Computed values

monoclinic yttrium aluminum tantalum oxide Y3Al3Ta2O14 (No. 5) was studied in HSE06, where its calculated minimum direct band gap equals 5.126 eV.

monoclinic N (No. 4) (P = 3 GPa) was studied in rev-vdW-DF2 (remark: doubtful: the cell isn't fully relaxed), where its calculated minimum direct band gap equals 6.525 eV. When N2 (Pa-3) is measured, the optical gap is 8.5 eV (film, 6 K, VUV absorption).

Within DD-RSH-CAM, monoclinic tantalum oxide Ta2O5 (No. 12) (-2.25% biaxial strain in (010), no Poisson relaxation) is found to have a calculated minimum direct band gap of 6.467 eV. Experimentally, unstrained Ta2O5 (Amm2) has a band gap of 4.0 eV (powder, diffuse reflectance).

Ge2Te5 (C2/m) was studied in HLE17, where its calculated minimum direct band gap equals 0.375 eV.

InGa3BP5 (R3m) (-2.25% biaxial strain in the (11-20) plane) was studied in BEEF-vdW, where its calculated minimum direct band gap equals 0.163 eV.

Within DD-r2SCANH, InGaAl5P7 (R3m) is found to have a calculated minimum direct band gap of 2.605 eV.

monoclinic C3H8ClNO4 (No. 14) (P = 3 GPa) was studied in HSE06+D3, where its calculated minimum direct band gap equals 8.455 eV.

tetragonal CdLiBN2 (No. 119) was studied in HSEsol, where its calculated minimum direct band gap equals 3.540 eV, its mh* (harmonic average over directions) equals 0.831 m_e, its polycrystalline shear modulus in the Voigt-Reuss-Hill approximation equals 21.23 GPa, its Hill-averaged Young's modulus equals 58.96 GPa, its elastic stiffness coefficient c11 equals 115.0 GPa and its elastic stiffness coefficient c12 equals 58.45 GPa.

Within DD-r2SCANH, tetragonal titanium iron palladium antimonide Ti2FePdSb2 (No. 122) (P = 2.5 GPa) is found to have a calculated minimum direct band gap of 1.261 eV.

Within HSEsol, trigonal La2CAt2 (No. 164) is found to have a calculated minimum direct band gap of 0.910 eV.

triclinic AlSb2Se (No. 2) (using the InSb2Se cell parameters) was studied in HSE12s, where its calculated minimum direct band gap equals 1.045 eV.

Ga2Al2BAs5 (R3m) (-1.2% uniaxial strain along [0001]) was studied in HSE06, where its calculated minimum direct band gap equals 0.916 eV, its strain energy equals 1.588 meV atom⁻¹ and its tension-positive uniaxial stress equals -2.010 GPa.

tetragonal calcium hafnium nitride CaHfN2 (No. 129) was studied in r²SCAN, where its calculated minimum direct band gap equals 2.232 eV.

Within HSE06@PBE, tetragonal Cs2HI (No. 127) (-0.5% (001) biaxial strain) is found to have a calculated minimum direct band gap of 3.926 eV.

Within r²SCAN, orthorhombic lithium oxide Li2O (No. 62) (-3% (100) biaxial strain) is found to have a calculated minimum direct band gap of 7.373 eV.

CsAuHgSe2 (Cmme) (on the lattice of CsAuHgS2) was studied in HSE06, where its calculated minimum direct band gap equals 2.233 eV.

monoclinic Al3In3Se2Te4 (No. 8) (+1% biaxial strain in (001), no Poisson relaxation) was studied in HSE06+D3, where its calculated minimum direct band gap equals 1.917 eV, its strain energy equals 1.029 meV atom⁻¹ and its mean in-plane stress σ∥ (positive = tensile) equals 0.501 GPa.

Within r2SCAN+D3(BJ), monoclinic C10H5F5Fe (No. 11) (P = 3 GPa) is found to have a calculated minimum direct band gap of 3.274 eV.

Within MN12-SX, monoclinic lead zirconium oxide Pb2Zr3O8 (No. 12) (+1.5% (010) biaxial strain) is found to have a calculated minimum direct band gap of 4.789 eV.

rhombohedral Mg5Be2S4Se3 (No. 160) was studied in mBJ, where its calculated minimum direct band gap equals 4.023 eV.

cubic Rb2SeI6 (No. 225) was studied in HSE06, where its calculated minimum direct band gap equals 1.915 eV, its polycrystalline shear modulus in the Voigt-Reuss-Hill approximation equals 4.67 GPa, its Hill-averaged Young's modulus equals 12.03 GPa, its elastic stiffness coefficient c11 equals 13.85 GPa, its elastic stiffness coefficient c12 equals 7.24 GPa and its elastic stiffness coefficient c44 equals 5.89 GPa.

Within rSCAN, CuAlW2O8 (P-3m1) is found to have a calculated minimum direct band gap of 2.170 eV.

Within HSE06, GaBiTe2 (R-3m) is found to have a calculated minimum direct band gap of 0.414 eV.

Within HSE06@PBE, Cd4GeSiO8 (P2/m) (on the lattice of Cd4SnSiO8) is found to have a calculated minimum direct band gap of 2.006 eV.